crystal & space group & case & method & remark & result & experiment \\
\hline
Ti$_{3}$Zn & #25 & (001) biaxial strain, ε = +1.5% & WC & - & density of states within about 0.2 eV of the Fermi level 1.045 states/eV per atom; mean Fermi velocity 1.464 10⁵ m/s; energy relative to the unstrained cell 4.281 meV/atom; mean in-plane stress, positive in tension 2.847 GPa & - \\
B5N4P & R3m & -1.5% biaxial strain in the (0001) plane & PBE & - & density of states within about 0.2 eV of the Fermi level 0.085 states/eV per atom; energy relative to the unstrained cell 3.158 meV/atom; mean in-plane stress, positive in tension -4.169 GPa & - \\
In$_{2}$Al$_{3}$N$_{2}$As$_{3}$ & #160 & - & optB88-vdW & - & density of states within about 0.2 eV of the Fermi level 0.089 states/eV per atom & - \\
HfTaSnO$_{6}$ & #44 & - & PBEsol & - & density of states within about 0.2 eV of the Fermi level 0.108 states/eV per atom & - \\
Ag$_{2}$NiGeO$_{4}$ & #25 & - & PBEsol & - & density of states within about 0.2 eV of the Fermi level 0.299 states/eV per atom; spin polarisation near the Fermi level 22.61 %; largest spin moment on one atom 0.495 μB & - \\
Zn$_{5}$Sn & #155 & under 15 GPa pressure & LDA & - & density of states within about 0.2 eV of the Fermi level 0.276 states/eV per atom & - \\
Mg$_{4}$PbP$_{2}$Sb$_{2}$ & #123 & - & r2SCAN & - & density of states within about 0.2 eV of the Fermi level 0.582 states/eV per atom & - \\
Ir$_{2}$PtPdSi$_{4}$ & #6 & (001) biaxial strain, ε = -1.6% & r2SCAN & - & density of states within about 0.2 eV of the Fermi level 0.161 states/eV per atom; energy relative to the unstrained cell 8.752 meV/atom; mean in-plane stress, positive in tension -6.157 GPa & - \\
Sr2CrReO6 & Fm-3m & +1.2% biaxial strain in the (110) plane & PBEsol & doubtful & density of states within about 0.2 eV of the Fermi level 0.539 states/eV per atom; energy relative to the unstrained cell 2.989 meV/atom; mean in-plane stress, positive in tension 3.766 GPa & - \\
CoIr$_{2}$PdSi$_{4}$ & #6 & under 12 GPa pressure & r2SCAN & - & density of states within about 0.2 eV of the Fermi level 0.221 states/eV per atom & - \\
Sn$_{7}$C & #8 & - & PBE & - & density of states within about 0.2 eV of the Fermi level 0.289 states/eV per atom & - \\
VSnSe$_{3}$S & - & 2D slab, +1.6% in-plane biaxial strain & PBE & doubtful & density of states within about 0.2 eV of the Fermi level 0.406 states/eV per atom; spin polarisation near the Fermi level 51.81 % & - \\
B2 nickel monoaluminide & - & (111) biaxial strain, ε = +0.75% & LDA & - & density of states within about 0.2 eV of the Fermi level 0.401 states/eV per atom; mean Fermi velocity 7.162 10⁵ m/s; energy relative to the unstrained cell 1.722 meV/atom; mean in-plane stress, positive in tension 3.071 GPa & - \\
Ag$_{3}$Sn & #187 & under 5 GPa pressure & PBE & - & density of states within about 0.2 eV of the Fermi level 0.257 states/eV per atom; mean Fermi velocity 12.42 10⁵ m/s & - \\
L12 Ni$_{3}$Fe & #221 & +3% biaxial strain parallel to (001), zero out-of-plane strain & LAK & - & density of states within about 0.2 eV of the Fermi level 0.515 states/eV per atom; spin polarisation near the Fermi level -50.51 %; largest spin moment on one atom 3.384 μB; energy relative to the unstrained cell 22.47 meV/atom; mean in-plane stress, positive in tension 9.947 GPa & unstrained Ni3Fe (Pm-3m): ordered moment 3 μB (for Fe, ordered alloy, approximate value, neutron scattering) \\
InCuNiSn & #216 & - & LDA (VWN) & - & density of states within about 0.2 eV of the Fermi level 0.497 states/eV per atom; mean Fermi velocity 7.241 10⁵ m/s & - \\
TiMoGeSi$_{3}$ & #5 & -2.25% biaxial strain parallel to (001), zero out-of-plane strain & PBEsol & - & density of states within about 0.2 eV of the Fermi level 0.397 states/eV per atom; energy relative to the unstrained cell 18.26 meV/atom; mean in-plane stress, positive in tension -9.782 GPa & - \\
Co$_{2}$PtNi & #65 & under uniaxial strain of -1.5% in the [001] direction & vdW-DF-C09 & - & density of states within about 0.2 eV of the Fermi level 1.093 states/eV per atom; mean Fermi velocity 3.271 10⁵ m/s; spin polarisation near the Fermi level -65.11 %; largest spin moment on one atom 1.624 μB & - \\
β-iron monoboride & #62 & AFM, alternating (010) planes & AM05 & - & density of states within about 0.2 eV of the Fermi level 0.967 states/eV per atom; largest spin moment on one atom 0.932 μB; energy relative to the ferromagnetic start 64.41 meV per Fe atom & FeB (Pnma): ordered moment 1.1 μB (for Fe, 4 K, magnetisation) \\
C15 ZrMo$_{2}$ & - & under uniaxial strain of -0.8% in the [110] direction & r2SCAN & - & density of states within about 0.2 eV of the Fermi level 0.511 states/eV per atom; energy relative to the unstrained cell 0.698 meV/atom; uniaxial stress, positive in tension -1.439 GPa & - \\
Ge$_{2}$Au$_{2}$Te$_{5}$ & #164 & - & SCAN & doubtful & density of states within about 0.2 eV of the Fermi level 0.380 states/eV per atom & - \\
WC-type NbN & P-6m2 & at 12 GPa & r2SCAN & - & density of states within about 0.2 eV of the Fermi level 0.088 states/eV per atom & - \\
CaMg2Pb & P4/mmm & on the lattice of SrMg2Pb & LDA & - & density of states within about 0.2 eV of the Fermi level 0.504 states/eV per atom; mean Fermi velocity 6.613 10⁵ m/s & - \\
Ni$_{3}$Sb & #225 & with the lattice vectors of Ni$_{3}$Al & PBE & - & density of states within about 0.2 eV of the Fermi level 0.545 states/eV per atom; mean Fermi velocity 6.041 10⁵ m/s; largest spin moment on one atom 0.000 μB & - \\